DFT results

ZnGa3TiN5 (P1) by r²SCANh -> volume 11.5 Å³/atom
Ti3W3C5N (P63mc) by DFT (r2SCAN) -> volume 10.1 Å³/atom
NdAgCl<sub>4</sub> (P3, No. 143) by hybrid DFT (HSE06) (remark: 4f levels left out) -> calculated band gap 4.87 eV
α-CoV2O6 (C2/m) by r²SCAN+U+rVV10 -> largest atomic moment 2.56 μB, magnetisation 0.00 T, lead of parallel spins over the best other order -1 meV per magnetic atom; vs experimental value: ordered moment = 4.77 μB (for Co, 4 K, neutron powder diffraction), saturation moment per atom = 0.5 μB (powder, in a saturating field, 2 K, SQUID-VSM)